DFT results

| Formula | Space group | Case | experiment | Functional | Remark | Result |
|---|---|---|---|---|---|---|
| A15 Nb3Bi | - | - | - | GGA-PBEsol | - | incompressibility 174 GPa |
| BP | P63/mmc | sheet, 1 layer | - | LDA | - | cleavage energy 0.18 J m-2 |
| ordered Cd0.5Zn0.5Cl2 | - | atomically thin sheet | - | HSE03 | - | electron affinity χ 3.50 eV |
| MgTe | F-43m | Sb substituting for Mg, 3.7% Sb | undoped MgTe (F-43m): band gap = 3.5 eV (quoted in the Experimental column of Table 1) | GGA-PBE | - | theoretical widest DOS gap near the Fermi level EF 1.348 eV; theoretical highest occupied to lowest unoccupied eigenvalue gap 0.000 eV |
| tetragonal Cd5S2Se2Te(100) surface | I-4m2, tetragonal | 8.6 Å slab | - | GGA-PBEsol | - | electron affinity χ 4.27 eV |
| rhombohedral BiSbSe2Te | R-3m, rhombohedral | atomically thin sheet, layer count 2 | - | PBE+D3(BJ) | - | average nearest-neighbor distance ⟨dNN⟩ 2.903 Å; thickness between the outermost atoms 16.90 Å; average interlayer distance d 9.756 Å |
| orthorhombic barium silicide | Pnma, orthorhombic | P_Si (site 3 of 3), 1 out of 16 | - | GGA-PBE | - | ΔE_sub -0.29 eV |
| hexagonal ThRh2(10-10) surface | P63/mmc, hexagonal | 12.1 Å slab | - | r²SCAN | - | DOS near EF (about ±0.2 eV) 0.581 states/eV per atom |
| monoclinic In2Al2P2SbAs | Pm, monoclinic | - | - | GGA-PBE | - | theoretical density 4.241 g/cm³; average nearest-neighbor distance ⟨dNN⟩ 2.478 Å; mean bond length at the As site for 4-fold coordination 2.576 Å; mean bond length at the Sb site for 4-fold coordination 2.688 Å |
| trigonal Cd6Te5Se | P31m, trigonal | - | - | PET-OMat-S+D3(BJ) (machine-learned potential) | - | E_f -0.38 eV atom⁻¹ |
| GeSnI4 | - | Ag substituting for Sn in a sheet, 25% Ag | - | rSCAN | - | work function φ 6.00 eV |
| rhombohedral WSiC2(11-20) surface | R3m, rhombohedral | 7.8 Å slab | - | r²SCAN | doubtful: it includes the strain energy of another functional's geometry | surface energy 2.06 J m-2 |
| rhombohedral Hf3Si3N8 | R3, rhombohedral | S_N (next to 3 Si), 1 out of 16 | - | WC | - | theoretical widest DOS gap near the Fermi level EF 2.319 eV; theoretical highest occupied to lowest unoccupied eigenvalue gap 0.000 eV |
| orthorhombic hafnium(IV) oxide (HfO2) | Pbca, orthorhombic | (001) face, 15.1 Å slab | bulk HfO2 (monoclinic, P21/c): band gap = 6.0 eV (approximate) | GGA-PBEsol | - | theoretical bandgap 3.31 eV |
| monoclinic W2MoS5Se | Cm, monoclinic | atomically thin sheet, layer count 2 | - | HSE06@PBE | doubtful | electron affinity χ 3.90 eV |
| orthorhombic TaW | Cmmm, orthorhombic | - | - | PW91 | - | DOS near EF (about ±0.2 eV) 0.699 states/eV per atom; average band velocity magnitude at EF 6.707 10⁵ m/s |
| orthorhombic CoNi3Si2 | Pmc21, orthorhombic | Sb_Si (next to 4 Co and 6 Ni), 1 out of 8 | - | SevenNet-l3i5 (machine-learned potential) | - | ΔE_sub 1.90 eV |
| monoclinic Pb3SnO4 | Pm, monoclinic | atomically thin sheet, number of layers: 1 | - | vdW-DF-C09 | doubtful | IP 4.86 eV |
| hexagonal Ti2TaAlC2 | P63mc, hexagonal | Nb_Ta, 16.7% Nb doping | - | GGA-PBEsol | - | DOS near EF (about ±0.4 eV) 0.324 states/eV per atom |
| rhombohedral Ni3In2S2 | R-3m, rhombohedral | - | - | GGA-PBE | - | DOS near EF (about ±0.4 eV) 0.488 states/eV per atom |
| cubic potassium hydride (KH) | Fm-3m, cubic | (001) face, 16.8 Å slab | - | revPBE | - | IP 3.74 eV |
| 4H-PbI2 | P63mc | sheet, 3 layers | - | PBE+D3(BJ) | - | cleavage energy 0.20 J m-2 |
| tetragonal Ba2ZrPbO6 | P4/mmm, tetragonal | - | - | GGA-PBEsol | - | CBM effective mass 0.20 m_e |
| monoclinic NbWS3Se | C2/m, monoclinic | atomically thin sheet, layer count 2 | - | PBE+D3(BJ) | - | DOS near EF (about ±0.2 eV) 0.553 states/eV per atom |